DFT results

Crystal & Space group & System & experimental value & Method & Remark & Result \\
\hline
Al2Cu & P2/m, no. 10 & - & - & r²SCAN+rVV10 & - & density of states N(E) averaged over approximately E_F ± 0.2 eV 0.269 states/eV per atom \\
ordered Sn0.5Ge0.5Se0.5Te0.5 & Pm, no. 6 & 2D sheet, 1L & - & rev-vdW-DF2 & - & ⟨d_NN⟩ 2.729 Å; distance between the outermost atomic planes 8.735 Å; a-axis lattice constant 4.198 Å; cell parameter along the b axis 4.594 Å \\
Nb2CN & R-3m & (11-20) surface, 7.8 Å film & - & PBEsol & - & vacuum work function 3.82 eV \\
CoNiSi4 & R-3m, no. 166 & neutral Si-on-Ni antisite, 24-site supercell & - & WC & - & density of states N(E) averaged over approximately E_F ± 0.4 eV 0.265 states/eV per atom \\
(11-20)-oriented Sn3CGe2 surface & P3m1, no. 156 & 4.1-Å-thick slab & - & r²SCAN & - & surface energy per unit area 0.52 J m⁻² \\
alpha-GeS & - & 2D sheet, 1L & GeS (orthorhombic layered, Pnma): ionisation energy 5.74 eV (XPS) & r²SCAN+rVV10 & - & VBM depth below vacuum 5.28 eV \\
Mg2Sc & P63/mmc, no. 194 & Al atom occupying a Mg lattice site, Al doping level: 6.25% & - & PBEsol & - & density of states N(E) averaged over approximately E_F ± 0.4 eV 1.034 states/eV per atom \\
(001)-oriented Zr2Ag surface & I4/mmm, no. 139 & 17.9-Å-thick slab & - & EAM (force field) & - & surface energy per unit area 1.96 J m⁻² \\
WSeTe & - & sheet & - & r²SCAN & doubtful & electron affinity (EA) 4.08 eV \\
(001)-oriented 3C-Ag surface & - & 8.2-Å-thick slab & Ag (Fm-3m): mean surface energy 1.12 J/m² (solid at melting point) & SCC-DFTB (tight binding) & - & surface energy per unit area 1.19 J m⁻² \\
defect chalcopyrite HgGa2Se4 & - & Sb atom occupying a Se lattice site, sublattice concentration 1/20 & - & r²SCAN & - & a-axis lattice constant 5.833 Å; unit-cell parameter c 10.91 Å; avg. dopant–NN distance (3 neighbors) 2.646 Å; change in cell volume per atom 1.359 % \\
HfGeSi4N8 & R3m, no. 160 & - & - & r²SCAN+rVV10 & - & heat of formation -1.01 eV/atom \\
Al12As9Sb2P & Pm, no. 6 & - & - & LDA & - & direction-averaged hole mass m_h (harmonic mean) 0.223 m0 \\
HgReO3 & Pm-3m, no. 221 & - & - & optB88-vdW & - & density of states N(E) averaged over approximately E_F ± 0.4 eV 0.574 states/eV per atom \\
Pb4Sb & P-1, no. 2 & In atom occupying a Pb lattice site (next to 10 Pb and 2 Sb), sublattice concentration 1/28 & - & PBE & - & a-axis lattice constant 3.640 Å; cell parameter along the b axis 6.298 Å; unit-cell parameter c 7.389 Å; change in cell volume per atom 0.050 % \\
ordered Ni3Ge0.5Si0.5 & P4/mmm, no. 123 & Al atom occupying a Ni lattice site (next to 8 Ni and 4 Si), Al doping level: 16.7% & - & RPBE+SOC & - & density of states N(E) averaged over approximately E_F ± 0.4 eV 0.623 states/eV per atom \\
Sn3S5Se & P3m1, no. 156 & Cl atom occupying a S lattice site (site 5 of 5), sublattice concentration 1/20 & - & PET-OMat-S+D3(BJ) (machine-learned potential) & - & ΔE_sub -0.53 eV \\
AuCu2Sn3 & P-1, no. 2 & neutral interstitial N atom, 24-site supercell & - & PBE & - & density of states N(E) averaged over approximately E_F ± 0.4 eV 0.347 states/eV per atom \\
Si4CGe3 & Cm & (010) surface, 5.5 Å film & - & PBEsol & - & vacuum work function 5.09 eV \\
Mo3ReS8 & Pmm2 & I substituting for S (site 1 of 4), 1 in 16 & - & PBE+D3(BJ) & - & ΔE_sub 1.49 eV \\
GeSe & - & Br substituting for Se in a sheet, 1 in 18 & - & RPBE & - & calculated maximum bandgap in the neighbourhood of the Fermi energy 1.018 eV; calculated gap between the highest occupied and lowest unoccupied levels 0.000 eV \\
GeSi2 & Imma & (010) surface, 5.8 Å film, hydrogen-capped & - & HSE06@PBE & - & calculated energy gap 2.01 eV \\
Pt2Si & I4/mmm & (101) surface, 9.8 Å film & - & PBE & - & density of states N(E) averaged over approximately E_F ± 0.2 eV 0.307 states/eV per atom \\
Co6NiPtSi8 & R3, no. 146 & - & - & r²SCAN & - & density of states N(E) averaged over approximately E_F ± 0.4 eV 0.347 states/eV per atom \\
(010)-oriented monoclinic Li2ZrO3 surface & C2/c, no. 15 & 4.5-Å-thick slab & bulk Li2ZrO3 (C2/c): smallest direct gap 5.5 eV (powder, UV-vis diffuse reflectance) & HSE06@PBE & - & calculated minimum direct band gap 3.637 eV \\
alpha-MoCl3 & C2/m & sheet, 2 layers & - & LDA & - & total magnetic moment per atom 0.00 μB/atom \\
TaPbS2 & P63/mmc, no. 194 & - & - & MS2 & doubtful & density of states N(E) averaged over approximately E_F ± 0.4 eV 0.381 states/eV per atom \\
SnBiSbTe4 & R3m, no. 160 & 2D sheet, 2 monolayers & - & PBE0 & - & calculated minimum direct band gap 1.253 eV \\
Cd3HgTe4 & Cm & (010) surface, 6.9 Å film & - & PBEsol & - & electron affinity (EA) 3.78 eV \\
(11-20)-oriented AlBiO3 surface & R-3, no. 148 & 5.0-Å-thick slab & - & PBEsol & - & ⟨d_NN⟩ 1.901 Å; geometric slab thickness excluding atomic radii 4.294 Å; shortest interatomic distance 1.754 Å \\
CrSBr & Pmmn, no. 59 & - & ordered moment 3.09 μB (for Cr, at 1.8 K, by neutron diffraction, on a powder) & LDA & - & largest atomic spin magnetic moment 3.205 Bohr magnetons \\
ordered Ga0.5Al0.5As0.5Sb0.5 & R3m, no. 160 & - & - & PBE & - & shear modulus (VRH average) 33.92 GPa; Young's modulus (Voigt–Reuss–Hill average) 84.36 GPa; c11 106.2 GPa; c12 32.14 GPa; c13 25.98 GPa \\